DFT (PBE) gives Hf6AlC7 (R-3m) a density of 11.48 g/cm³, a mean distance to the nearest neighbour of 2.293 Å, a lattice constant a of 3.273 Å, a lattice constant c of 55.31 Å and a mean distance from the Al site to its 6 nearest neighbours of 2.245 Å. PBE0@PBE predicts that Ca3H2I4 (I4/mmm) (at 3 GPa) has a calculated smallest direct gap of 4.516 eV. MACE-MPA-0 (machine-learned potential) gives Hf3ZrC3As (Pmmm) a formation energy of -0.8 eV/atom. DFT (PBEsol) gives Al4As3Sb (P3m1) (remark: without LO-TO splitting) a highest zone-center phonon of 374 cm-1. r2SCAN meta-GGA gives V3W4N7 (P3m1) (+1.6% uniaxial strain along [0001]) a volume of 10 Å³/atom. r2SCAN+rVV10 gives InS (R3m) (remark: without LO-TO splitting) a highest zone-center phonon of 296 cm-1. When InS (Pnnm) is measured, the highest zone-centre phonon is 317.6 cm⁻¹ (single crystal, 300 K, Raman scattering). DFT (PBE) predicts that Ru4GeSi3 (R3) (+0.75% uniaxial strain along [0001]) has a mean transverse strain of -0.184 %. DFT (PBE) predicts that Ge5SiC2 (R3m) (-2% biaxial strain in the (0001) plane) has a density of states within about 0.2 eV of the Fermi level of 0.137 states/eV per atom, an energy relative to the unstrained cell of 8.035 meV/atom and a mean in-plane stress, positive in tension of -3.611 GPa. DFT-LDA predicts that Mo2N (I41/amd) (-1% uniaxial strain along [001]) has a volume of 12 Å³/atom. As measured, unstrained Mo2N (I41/amd) has a volume of 11.76 Å³/atom (diffraction). DFT (PBE) gives LiAuB2C2 (P-3m1) a formation energy of 0.0 eV/atom. DFT (PBEsol) predicts that SnTiO2S (Pmm2) (remark: doubtful: it includes the strain energy of another functional's geometry) has a formation energy of -1.8 eV/atom. PET-OMAD-S (machine-learned potential) predicts that HgZnSSe (R3m) (-1.2% uniaxial strain along [0001]) (remark: without LO-TO splitting) has a highest zone-center phonon of 273 cm-1. DFT (PBEsol) gives InAlSb2 (P3m1) a bulk modulus of 48 GPa. DFT (PBEsol) gives SrCO3 (R-3c) (on the lattice of CaCO3) a lowest optical phonon at the zone centre (negative if imaginary) of -144.6 cm⁻¹, a mean electronic relative permittivity of 2.874, a long-wavelength refractive index (mean over directions) of 1.695 and a birefringence (extraordinary less ordinary index) of -0.191. Measurements on unstrained SrCO3 (aragonite type, Pnma) find a refractive index of 1.62 (average over the principal directions). Measurements on unstrained SrCO3 (strontianite, Pnma) find a size of the birefringence of 0.15 (single crystal, at 589 nm). GLLB-SC predicts that WMoS2Se2 (P3m1) (-1% uniaxial strain along [11-20]) has a hole mass (harmonic mean over directions) of 0.799 m_e. r2SCAN+D4 gives willemite-II Si3N4 (remark: doubtful: it includes the strain energy of another functional's geometry) an energy relative to the P63/m structure of 90.64 meV/atom. EAM (force field) gives Ti3MoAl8 (Imm2) (-1.5% biaxial strain in the (001) plane) a volume of 17 Å³/atom. DFT (PBEsol) predicts that AuInSi (I4mm) has a calculated band gap of 0.0 eV. PW91 predicts that CoZnO3 (R-3) (+0.5% uniaxial strain along [0001]) has a largest spin moment on one atom of 0.659 μB. PBE+D4 predicts that CdZnSe2 (R3m) has a volume of 26 Å³/atom. MACE-MPA-0 (machine-learned potential) predicts that Zr5Sn3 (P63/mcm) has a formation energy of -0.6 eV/atom. Experimentally, it has a formation enthalpy of -569.6 kJ/mol (direct synthesis calorimetry). DFT (PBE) predicts that C15 ZrZn2 has a volume of 17 Å³/atom. Measurements on it find a volume of 16.86 Å³/atom (diffraction). HSE06@PBE gives ZnCl2 (Pnnm) a calculated band gap of 4.7 eV. DFT (PBEsol) predicts that PtAu (P-6m2) (+1.5% biaxial strain in the (0001) plane) has a lattice constant a of 2.825 Å, a lattice constant c of 4.695 Å, a density of 20.07 g/cm³, a mean distance to the nearest neighbour of 2.825 Å, a shortest distance from Au to its first shell of neighbours of 2.825 Å and a longest distance from Au to its first shell of neighbours of 2.858 Å.